1. BaZnOS(010) covered by NaBr(100): r²SCAN+rVV10 interface separation energy 0.280 J/m2, shortest film–substrate distance 2.84 Å, interface dipole potential step ΔV -0.691 eV
2. Hf on InAlP2(001): r²SCAN with HSE06 band edges (remark: this method failed a lab check: a barrier's change between two contacts on one III–V crystal; this method failed a lab check: a barrier's change between two nitrides or other such compounds on Si or Ge) n-type Schottky barrier height 1.03 eV, p-type Schottky barrier height 1.20 eV
3. Y3NiRh2Al3 (No. 189): PBEsol K0 111 GPa
4. Al0.0625Ga0.9375As0.4375Sb0.5625–GaAs1−xSbx (x = 0.25) heterointerface (substrate: InP(001)): HSE06 with spin–orbit coupling band offset CBM(GaAs0.75Sb0.25) − CBM(Al0.0625Ga0.9375As0.4375Sb0.5625) -0.283 eV, band offset VBM(Al0.0625Ga0.9375As0.4375Sb0.5625) − VBM(GaAs0.75Sb0.25) 0.106 eV, computed energy gap of Al0.0625Ga0.9375As0.4375Sb0.5625 0.777 eV, computed energy gap of GaAs0.75Sb0.25 0.600 eV
5. KLaO2 (No. 166): r2SCAN heat of formation -2.87 eV per atom
6. Ge/Si0.3125Ge0.6875 on Si0.3125Ge0.6875(001): HSE06 with spin–orbit coupling band offset CBM(Si0.3125Ge0.6875) − CBM(Ge) -0.0923 eV, band offset VBM(Ge) − VBM(Si0.3125Ge0.6875) 0.324 eV, computed energy gap of Ge 0.699 eV, computed energy gap of Si0.3125Ge0.6875 0.931 eV
7. MnFe4CoRh2 (112) surface (No. 129): r2SCAN E_vac − EF 4.14 eV
8. L21 Co2FeAl: r2SCAN heat of formation -0.39 eV per atom; vs expt.: Co2FeAl (alloy, Pm-3m): formation enthalpy -90 kJ/mol (298 K, high-temperature direct synthesis calorimetry)
9. SiO2 (silica) (No. 227), (111) slab: r2SCAN (remark: may be polar) γ_surf 2.57 J/m2; vs expt.: SiO2 (phase not stated): mean surface energy 0.2577 J/m² (powder, filler surface in air, sum of dispersion and polar components, gravimetric wetting measurement)
10. LiCuS (No. 194): r2SCAN mass per unit volume 3.84 g/cm3, ΔE vs. competing phases 71 meV atom⁻¹, E_coh 3.60 eV per atom
11. ThNi2(10-11)/SrO(100): r²SCAN+rVV10 with HSE06 band edges (remark: this method failed a lab check: a barrier's change between two metals on one substrate) n-type Schottky barrier height 0.952 eV, p-type Schottky barrier height 3.82 eV
12. Ti5Si4(001)/Ca4Bi2O(001): r²SCAN+rVV10 with HSE06 band edges (remark: this method failed a lab check: a barrier's change between two metals on one substrate) n-type Schottky barrier height 1.08 eV, p-type Schottky barrier height -0.155 eV
13. NdAlO3(11-20) covered by hexagonal NbN(10-10): r²SCAN+rVV10 (remark: this method failed a lab check: work of separation) interface separation energy 1.14 J/m2
14. thallium in copper at 550 K: r2SCAN free energy of grain boundary segregation -0.726 eV, segregation energy at the most favourable site -1.13 eV, change in crystal volume due to one solute atom 12.2 Å3
15. InxGa1−xAs (x = 0.25)–InxAl1−xP (x = 0.6875) heterointerface (substrate: In0.25Ga0.75As(001)): HSE06 with spin–orbit coupling band offset CBM(In0.6875Al0.3125P) − CBM(In0.25Ga0.75As) 0.596 eV, band offset VBM(In0.25Ga0.75As) − VBM(In0.6875Al0.3125P) 0.611 eV, computed energy gap of In0.25Ga0.75As 0.883 eV, computed energy gap of In0.6875Al0.3125P 2.09 eV
16. LaBr3(11-20) covered by BaSe(100): r²SCAN+rVV10 interface separation energy 0.191 J/m2, shortest film–substrate distance 3.48 Å, interface dipole potential step ΔV -0.0470 eV